Calculated properties

crystal & symmetry & system & functional & remark & result & measured \\
\hline
Zr3O & P6322 & - & TASK & - & electronic density of states near the Fermi level (within about 0.2 eV) 0.540 states/eV per atom & - \\
ruthenium monophosphide & Immm & - & PET-MAD-S 1.6 (machine-learned potential) & - & shear modulus (VRH average) 41.81 GPa; E$_{Hill}$ 118.2 GPa; Poisson's ratio (Voigt–Reuss–Hill average) 0.414; longitudinal wave speed c$_L$ in a polycrystal 5.897 km/s; isotropic aggregate V$_S$ 2.261 km/s; Debye temperature from elastic wave velocities 321.4 K & - \\
C28H12F4N4O2S2 & P-1 & at 4 GPa & rVV10 & - & atomic volume 9.4 Å3/atom & C28H12F4N4O2S2 (P-1) at ambient pressure: volume 11.58 Å³/atom (298 K, diffraction) \\
americium oxychloride & P4/nmm & +1.5% uniaxial strain along [110] & PBEsol+SOC & - & maximum spin magnetic moment on a single atom 5.650 μ_B; max. abs. orbital moment on a single atom 1.500 μ_B & - \\
AuTaBr$_6$ & R$\bar{3}$ & - & SevenNet-0 (machine-learned potential) & - & formation energy per atom -0.76 eV/atom & - \\
Cs$_3$RhClF$_5$ & Cm & on the lattice of Rb3RhClF5 & DFT-PBEsol & doubtful & average electron effective mass 3.36 m0 & - \\
Rb$_2$LaYO$_4$ & P2/m & - & hybrid DFT (HSE06) & - & ρ 5.226 g/cm³; average nearest-neighbor distance 2.494 Å; unit cell dimension a 6.249 Å; cell length b 3.603 Å; lattice constant c 6.855 Å; cell angle beta (conventional cell) 107.7 ° & - \\
CrPt & Pmma & -3% biaxial strain in the (001) plane & SevenNet-l3i5 (machine-learned potential) & - & elastic strain energy 35.12 meV per atom; half-trace of the in-plane stress tensor (compression negative) -13.94 GPa & - \\
calcium astatide & P$\bar{3}$m1 & +2% biaxial strain in the (0001) plane & HSE06+D3 & - & unit cell dimension a 4.681 Å; lattice constant c 7.247 Å; ρ 5.555 g/cm³; average nearest-neighbor distance 3.253 Å; shortest center-to-vertex distance in the At coordination polyhedron 3.253 Å; maximum distance from At to its first-shell neighbors 3.253 Å & - \\
Zr$_6$Zn$_7$ & R$\bar{3}$m & - & DFT (r2SCAN) & - & ρ 7.258 g/cm³; average nearest-neighbor distance 2.733 Å; unit cell dimension a 5.277 Å; mean radius of the first coordination shell around the zirconium site 3.115 Å & - \\
CrCo$_2$ & Cmcm & - & DFT-PBEsol & without LO-TO splitting & maximum zone-center phonon frequency (no LO-TO splitting) 318 cm⁻¹ & - \\
V$_2$Cu & Fmmm & - & DFT-PBEsol & - & isotropic aggregate V$_S$ 2.795 km/s; Debye temperature from elastic wave velocities 404.9 K & - \\